[GGA-PBE] CoNiSi2 (P2_1), uniaxially strained by +3% along [001]: lattice constant a = 4.416 Å, cell length b = 4.424 Å, unit-cell edge length c = 4.602 Å, density ρ = 6.420 g/cm^3, ⟨dNN⟩ = 2.341 Å, shortest Ni–neighbor distance in the first coordination shell = 2.354 Å
[r²SCAN] kyanite (Al2O5Si), at 4.5 gigapascals: lattice constant a = 5.525 Å, cell length b = 7.068 Å, unit-cell edge length c = 7.796 Å, density ρ = 3.754 g/cm^3, ⟨dNN⟩ = 1.711 Å, shortest Si–neighbor distance in the first coordination shell = 1.618 Å [lab value: Al2O5Si (P-1): a = 7.126, b = 7.852, c = 5.572 Å (single crystal, single-crystal X-ray diffraction, on the paper's own axes); Al2O5Si (kyanite, P-1) at ambient pressure: density = 3.62 g/cm³ (single crystal)]
[GGA-PBEsol] Zr2TaTiSi4 (Pm), +1% uniaxial strain along [100]: lattice constant a = 5.190 Å, cell length b = 3.713 Å, unit-cell edge length c = 6.674 Å, density ρ = 6.761 g/cm^3, ⟨dNN⟩ = 2.532 Å, shortest Zr–neighbor distance in the first coordination shell = 2.684 Å
[GGA-PBEsol] AuC6 (P6/mmm): lattice constant a = 4.258 Å, density ρ = 5.242 g/cm^3, ⟨dNN⟩ = 1.651 Å, shortest C–neighbor distance in the first coordination shell = 1.415 Å, longest center-to-vertex distance in the C coordination polyhedron = 1.421 Å
[GGA-PBEsol] IrPd2Si4Ti (Pm): lattice constant a = 5.191 Å, cell length b = 3.872 Å, unit-cell edge length c = 6.149 Å, density ρ = 8.319 g/cm^3, ⟨dNN⟩ = 2.461 Å, β angle of the conventional unit cell = 114.1 °
[r²SCAN] Se (C2/m), at 3 gigapascals: lattice constant a = 6.737 Å, cell length b = 3.751 Å, unit-cell edge length c = 5.188 Å, density ρ = 6.005 g/cm^3, ⟨dNN⟩ = 2.632 Å, shortest Se–neighbor distance in the first coordination shell = 2.610 Å [lab value: Se (metallic, P3121) at ambient pressure: density = 4.79 g/cm³ (298 K)]
[PBE+U] CdF6FeRb2 (P4/mmm): lattice constant a = 4.411 Å, unit-cell edge length c = 8.653 Å
[GGA-PBE] ordered Al1.5Ga0.5S3 (R3), uniaxially strained by +1.5% along [0001]: lattice constant a = 6.091 Å, unit-cell edge length c = 16.80 Å, density ρ = 3.167 g/cm^3, ⟨dNN⟩ = 2.400 Å, shortest S–neighbor distance in the first coordination shell = 2.392 Å, longest center-to-vertex distance in the S coordination polyhedron = 2.589 Å
[GGA-PBEsol] Mn5O8 (C2/m), under biaxial strain of -1% in the (001) plane (remark: doubtful: this method may have relaxed the cell to another structure than the given one): lattice constant a = 9.470 Å, cell length b = 5.602 Å, unit-cell edge length c = 4.887 Å, density ρ = 5.216 g/cm^3, ⟨dNN⟩ = 1.883 Å, shortest Mn–neighbor distance in the first coordination shell = 1.854 Å [lab value: Mn5O8 (C2/m): a = 10.372, b = 5.733, c = 4.86 Å (298 K, neutron powder diffraction, on the paper's own axes); unstrained Mn5O8 (monoclinic, C2/m): density = 4.85 g/cm³ (293 K)]
[PBE+D3(BJ)] Bi2Pd (I4/mmm), under biaxial strain of -2.4% in the (001) plane: lattice constant a = 3.293 Å, unit-cell edge length c = 13.07 Å, density ρ = 12.29 g/cm^3, ⟨dNN⟩ = 2.960 Å, shortest Pd–neighbor distance in the first coordination shell = 2.960 Å, longest center-to-vertex distance in the Pd coordination polyhedron = 2.960 Å [lab value: unstrained Bi2Pd (tetragonal beta phase, I4/mmm): a = 3.369, c = 12.98 Å (single crystal, X-ray diffraction); unstrained Bi2Pd (β, I4/mmm): density = 11.87 g/cm³ (X-ray density)]
[GGA-PBE] C2Nb2TaV (Cm): lattice constant a = 11.02 Å, cell length b = 3.097 Å, unit-cell edge length c = 5.295 Å, density ρ = 9.142 g/cm^3, ⟨dNN⟩ = 2.124 Å, β angle of the conventional unit cell = 117.4 °
[GGA-PBEsol] AsB3NP (Cm), at 10 gigapascals: lattice constant a = 15.67 Å, cell length b = 3.022 Å, unit-cell edge length c = 5.264 Å, density ρ = 4.301 g/cm^3, ⟨dNN⟩ = 1.728 Å, shortest As–neighbor distance in the first coordination shell = 1.893 Å
[GGA-PBEsol] Ta3SiC4 (P-43m): lattice constant a = 4.705 Å, density ρ = 9.871 g/cm^3, ⟨dNN⟩ = 1.976 Å, shortest Ta–neighbor distance in the first coordination shell = 2.082 Å, longest center-to-vertex distance in the Ta coordination polyhedron = 2.082 Å
[GGA-PBEsol] BaSnO2S (P4/mmm): lattice constant a = 4.238 Å, unit-cell edge length c = 4.968 Å, density ρ = 5.957 g/cm^3, ⟨dNN⟩ = 2.368 Å, shortest Ba–neighbor distance in the first coordination shell = 2.997 Å, longest center-to-vertex distance in the Ba coordination polyhedron = 3.265 Å
[GGA-PBE] ordered Hf0.5Ti0.5O2 (P2_1), uniaxially strained by -1% along [100]: lattice constant a = 4.956 Å, cell length b = 5.078 Å, unit-cell edge length c = 5.191 Å, density ρ = 7.478 g/cm^3, ⟨dNN⟩ = 1.994 Å, shortest Ti–neighbor distance in the first coordination shell = 1.873 Å [lab value: unstrained Hf0.5Ti0.5O2 (Pbcn): density = 7.21 g/cm³]
[LDA] Al2In2N3P (Pmm2): lattice constant a = 3.390 Å, cell length b = 3.506 Å, unit-cell edge length c = 9.785 Å, density ρ = 5.092 g/cm^3, ⟨dNN⟩ = 2.032 Å, shortest N–neighbor distance in the first coordination shell = 1.921 Å